{"formula": "monoclinic W3NbSe5Te3", "sg": "Cm", "case": "+2% biaxial strain in the (100) plane", "xc": "rev-vdW-DF2", "remark": "doubtful", "density of states within about 0.4 eV of the Fermi level [states/eV per atom]": 0.301}
{"formula": "trigonal cadmium mercury sulfide (Cd5HgS6)", "sg": "P3m1", "xc": "HSE06+D3(BJ)-ATM", "calculated smallest direct gap [eV]": 1.696}
{"formula": "lambda-tantalum pentoxide", "case": "at 10 GPa", "xc": "HSE06@PBE", "calculated smallest direct gap [eV]": 4.140, "experiment": "Ta2O5 (Amm2) at ambient pressure: band gap 4.0 eV (powder, diffuse reflectance)"}
{"formula": "ZnSiN2", "sg": "P-6m2", "xc": "PBE+D3(BJ)", "remark": "doubtful", "formation energy [eV/atom]": 0.39}
{"formula": "FePd", "sg": "P63/mmc", "case": "+1% biaxial strain in the (0001) plane", "xc": "PBEsol", "density of states within about 0.2 eV of the Fermi level [states/eV per atom]": 0.798, "mean Fermi velocity [10⁵ m/s]": 3.618, "spin polarisation near the Fermi level [%]": -63.80, "largest spin moment on one atom [μB]": 2.872, "mean in-plane stress, positive in tension [GPa]": 3.501, "experiment": "unstrained FePd (CuAu (L1_0) type, ordered, P4/mmm): ordered moment 2.9 μB (for Fe, extrapolated to 0 K, neutron diffraction and magnetization)"}
{"formula": "trigonal ordered Ge0.25Si0.75O2", "sg": "P3m1", "xc": "PBEsol", "volume [Å³/atom]": 18.3}
{"formula": "Ba2FeNbO6", "sg": "P4/mmm", "xc": "HSEsol", "remark": "not the ground state", "net magnetic moment [μB/atom]": 0.50}
{"formula": "trigonal indium gallium tungsten selenide (In7GaWSe7)", "sg": "P3m1", "xc": "r2SCAN+rVV10", "calculated band gap [eV]": 0.00}
{"formula": "rhombohedral Zr3Ge3N8", "sg": "R3", "xc": "HSE06@PBE", "calculated band gap [eV]": 3.36}
{"formula": "rhombohedral Ti2Si3C5", "sg": "R3m", "case": "+0.8% uniaxial strain along [1-100]", "xc": "r2SCAN", "volume [Å³/atom]": 11.5}
{"formula": "rhombohedral lead mercury sulfide (PbHgS2)", "sg": "R-3m", "xc": "PBE", "remark": "without LO-TO splitting", "highest zone-center phonon frequency [cm-1]": 220}
{"formula": "cubic magnesium stannide", "xc": "r2SCAN", "volume [Å³/atom]": 25.8, "experiment": "volume 25.80 Å³/atom (diffraction)"}
{"formula": "wurtzite aluminum phosphide", "sg": "P6_3mc", "xc": "PBE+D4", "transverse speed of sound in a polycrystal [km/s]": 4.460, "elastic Debye temperature [K]": 542.0, "experiment": "AlP (F-43m): Debye temperature 687 K (300 K)"}
{"formula": "monoclinic bismuth vanadium telluride (BiVTe4)", "sg": "P2/m", "case": "-1.2% biaxial strain in the (001) plane", "xc": "PBE", "density of states within about 0.2 eV of the Fermi level [states/eV per atom]": 0.553, "spin polarisation near the Fermi level [%]": 36.89, "largest spin moment on one atom [μB]": 1.122}
{"formula": "γ-copper(I) bromide", "xc": "PBE", "volume [Å³/atom]": 23.4, "experiment": "volume 23.03 Å³/atom (diffraction)"}
{"formula": "tetragonal Fe-Co-Pt compound FeCoPt", "sg": "I4mm", "case": "on the lattice of FeCoNi", "xc": "LDA", "net magnetic moment [μB/atom]": 0.40}